| Compound | Space group | Case | Theory | Result | lab value |
|---|---|---|---|---|---|
| HgCd3O4 | Pmn21 | - | r2SCAN | volume 16.6 Å³/atom | - |
| Cd8Ag | I4/mmm, no. 139 | (411) slab | r2SCAN | work function Φ 3.98 eV | - |
| CsCl-type RuSi | Pm-3m | - | r2SCAN | ρ 8.67 g/cc; atomization energy per atom 6.13 eV per atom; DOS at EF 0.12 per eV per atom | density 8.5 g/cm³ (β, B2) |
| Ti8Li6KB24 | P6/mmm, no. 191 | - | r2SCAN | enthalpy of formation -0.73 eV per atom | - |
| Cu4(SeO3)(SeO4)3 | Pm | - | r2SCAN+U+rVV10 | ρ 4.69 g/cc | - |
| Ga4Nb2Ca | I4/mmm, no. 139 | (001) slab | r2SCAN | surface formation energy 1.46 J m-2 | - |
| Ni4GaSi7 | P-43m | - | PBEsol | magnetization M 0.00 μB per atom | - |
| BiCdSb | P1, no. 1 | H_i | r2SCAN+rVV10 | change in total magnetic moment of the cell on adding one H atom 0.00 μB | - |
| MgLi4Sb2 | R-3m, no. 166 | - | HSE06 | magnetization M 0.00 μB per atom | - |
| K2Mo2O7 | P-1 | - | PBEsol | G 13 GPa; Young's modulus 33 GPa | - |
| Cd2SiS4 | Fd-3m, no. 227 | - | r2SCAN+rVV10 | volume 20.4 Å³/atom | - |
| FeMg11GdSi11O36 | Pm, no. 6 | - | r2SCAN | volume 8.4 Å³/atom | - |
| Hf6CsTe2Se2 | P4mm, no. 99 | - | r2SCAN+rVV10 | ρ 8.91 g/cc; energy above the convex hull of competing phases 41 meV per atom; atomization energy per atom 5.57 eV per atom; DOS at EF 0.43 per eV per atom | - |
| BC2N | R3m | - | r2SCAN+rVV10 | enthalpy of formation -0.46 eV per atom | - |
| Hg2GeSiAs4 | I-4, no. 82 | - | r2SCAN+rVV10 | ρ 6.81 g/cc; energy above the convex hull of competing phases 43 meV per atom; atomization energy per atom 2.84 eV per atom | - |
| Th5InTe4 | P2/m, no. 10 | - | HSE06 | calculated band gap Eg 0.00 eV | - |
| Sc2GdRb3O6 | C2/m, no. 12 | - | PBEsol ΔSCF, scaled to measurement | estimated lowest 4f→5d absorption energy of Ce³⁺ 2.06 eV | - |
| Ac2Sr29O32 | C2/m, no. 12 | (22-1) slab | r2SCAN | surface formation energy 0.76 J m-2 | - |
| Pt3Pd12Fe | Im-3m, no. 229 | (110) slab | r2SCAN | surface formation energy 1.85 J m-2 | - |
| Cu24AsSe9S2 | P1, no. 1 | - | r2SCAN | volume 16.4 Å³/atom | - |
| Zr4U3P8 | R-3m, no. 166 | (01-12) slab | r2SCAN | surface formation energy 0.93 J m-2 | - |
| CdZn3Ga4Sb4Te4 | R3m | - | r2SCAN+rVV10 | K0 52 GPa | - |
| LiTa3Os4 | Im-3m | (100) surface | r2SCAN | surface formation energy 3.24 J m-2 | - |
| NiScO3 | P21/c | - | r2SCAN | magnetization M 0.20 μB per atom | - |
| Co2H | Pbcn | - | r2SCAN | ρ 8.51 g/cc; energy above the convex hull of competing phases 65 meV per atom; atomization energy per atom 3.86 eV per atom; DOS at EF 0.50 per eV per atom | - |
| GaCoMgO4 | Imma, no. 74 | - | HSE06 | calculated direct band gap 4.22 eV | - |
| zinc-blende BP | - | - | r2SCAN | ρ 2.98 g/cc; energy above the convex hull of competing phases -292 meV per atom; atomization energy per atom 5.26 eV per atom | density 2.9 g/cm³ (cubic, 298 K), cohesive energy 229 kcal/mol (four-coordinate structure) |
| Al2Pt2Mg | P-3m1, no. 164 | (01-11) slab | the study of adsorption in HSE06+D4 (starting from r2SCAN's structures) | HSE06+D4 adsorption energy of hydrogen -0.54 eV | - |
| Th2Sc2O7 | Fd-3m, no. 227 | - | r2SCAN | ρ 7.41 g/cc; energy above the convex hull of competing phases 155 meV per atom; atomization energy per atom 7.51 eV per atom | - |
| CuY15Ba32O48F16 | Cm, no. 8 | - | HSE06 | calculated band gap with SOC 1.98 eV | - |
| Sr8Sn7TeO24 | P-1 | - | r2SCANh | enthalpy of formation -2.39 eV per atom | - |
| Pt7RhO15F | P31 | - | B3LYP | volume 10.2 Å³/atom | - |